First-principles data

We ran rev-vdW-DF2 on rock-salt GeSe (No. 225) and found that its cell volume per atom is 22.3 Å³/atom. Experiment gives GeSe (Pnma) a volume of 22.57 Å³/atom (diffraction). When O-site Si (SiO) in delafossite PdCoO2 (sublattice concentration 1/14) is calculated with HSE06 hybrid DFT, the density of states within about 0.4 eV of the Fermi energy is 0.091 states/eV per atom, the spin polarization P close to the Fermi level is 1.66 %, the total spin moment per cell is 2.004 Bohr magnetons and the maximum local spin moment is 0.578 Bohr magnetons. We ran PET-OMat-S (machine-learned potential) on Sc2ZnGa (No. 225) and found that its cell volume per atom is 18.8 Å³/atom. When a (101)-cut slab of BaSr2In3 (parent-cubic {310} orientation, thickness of about 8 Å, with replacement of the outermost indium by thallium) is calculated with HSE12s (remark: doubtful), the workfunction is 2.90 eV. When the (101) face of Pt4AgCu5 (No. 123) (10.8 Å thick) is calculated with r2SCAN meta-GGA, the density of states within about 0.2 eV of the Fermi energy is 0.649 states/eV per atom. When Ga-site Cd (CdGa) (site 2 of 2) in TaRh5Ga4 (No. 123) (sublattice concentration 1/16) is calculated with r2SCAN meta-GGA, the unit-cell edge length a is 2.946 Å, the lattice parameter c is 16.17 Å, the average bond length at the dopant site (8 nearest neighbors) is 2.672 Å and the change in cell volume per atom is 0.931 %. We ran PET-MAD-S 1.6 (machine-learned potential) on a neutral S vacancy (VS) (site 3 of 4) in TaTi2SnS8 (No. 12) (relative to the pure elements, supercell of 24 atoms) (remark: doubtful: it includes the strain energy of another functional's geometry) and found that its E_form is 1.81 eV. We ran WC on Ag2Ga2SSe3 (C2) (remark: doubtful: it includes the strain energy of another functional's geometry) and found that its E_form is -0.43 eV/atom. We ran vdW-DF2 on the (110) face of V2WRh (No. 123) (6.4 Å thick) and found that its workfunction is 4.94 eV. We ran N12 on the (10-10) surface of MgAgCl3 (P-31m) (17.0 Å film) and found that its VBM depth below vacuum is 7.25 eV. When the (100) face of NaNiO2 (No. 59) (5.6 Å thick) is calculated with r2SCAN meta-GGA, the magnetic moment is 0.50 μB/atom. When W5Ag3 (No. 71) is calculated with HSE06 hybrid DFT, the density of states within about 0.2 eV of the Fermi energy is 0.548 states/eV per atom.